DFT results

crystal  space group  case  method  remark  maximum zone-center phonon frequency (no LO-TO splitting) [cm^-1]  experiment
GeSi7  P-4m2  -  PBEsol  without LO-TO splitting  499  -
antifluorite Mg2Sn  Fm-3m  -  PBEsol  without LO-TO splitting  216  highest zone-centre phonon 221 cm⁻¹ (antifluorite, ceramic, 300 K, Raman spectroscopy)
RhPtAl2  P4/mmm  -  PBEsol  without LO-TO splitting  390  -
MgNiAs  F-43m  -  LDA  without LO-TO splitting  297  -
epsilon-In2S3  -  -  PBEsol  without LO-TO splitting  334  In2S3 (beta, I41/amd): highest zone-centre phonon 368 cm⁻¹ (300 K, Raman)
HfTi3Al2C2  P3m1  -  PBEsol  without LO-TO splitting  650  -
AlNbRu2  P4/mmm  -  MACE-MPA-0 (machine-learned potential)  without LO-TO splitting  350  -
Sr2Ge  Pnma  -  PET-OMAD-S (machine-learned potential)  without LO-TO splitting  159  -
NaTiS2  R-3m  -  PBEsol  without LO-TO splitting  398  -
cubic ZnS  -  -  PBEsol  without LO-TO splitting  277  highest zone-centre phonon 277 cm⁻¹ (Raman scattering at room temperature)
SrF2  Fm-3m  on the lattice of BaF2  PBEsol  without LO-TO splitting  207  unstrained SrF2 (fluorite, Fm-3m): highest zone-centre phonon 383 cm⁻¹ (300 K)
MgO  Fm-3m  -  PBEsol  without LO-TO splitting  386  highest zone-centre phonon 401 cm⁻¹ (rocksalt, powder, IR absorption)
zinc-blende AlAs  F-43m  -0.8% uniaxial strain along [001]  PBEsol  without LO-TO splitting  355  unstrained AlAs (zinc blende, F-43m): highest zone-centre phonon 363 cm⁻¹ (Raman)
RbLiS  P4/nmm  -  PBEsol  without LO-TO splitting  392  -
zinc-blende GaSb  -  -  PET-OMAD-S (machine-learned potential)  without LO-TO splitting  214  highest zone-centre phonon 226 cm⁻¹ (by Raman scattering, on a bulk sample)
ZrOS  P2_13  -  PET-OMAD-S (machine-learned potential)  without LO-TO splitting  574  -
VNb  Pm-3m  -  PBE  without LO-TO splitting  238  -
AgCd  Pm-3m  -  WC  without LO-TO splitting  138  -
A15 Cr3Si  -  -  PET-OMAD-S (machine-learned potential)  without LO-TO splitting  419  -
InAlP2  P3m1  using the GaAlP2 cell parameters  RPBE  without LO-TO splitting  454  -
rock-salt MgS  Fm-3m  -  PBEsol  without LO-TO splitting  246  highest zone-centre phonon 240 cm⁻¹ (infrared spectroscopy)
MoGeSi  P4/nmm  -  r²SCAN  without LO-TO splitting  402  -
Nb2IrCu  Pmm2  -  PBEsol  without LO-TO splitting  231  -
HfNbC2  P4/mmm  -  PBE  without LO-TO splitting  608  -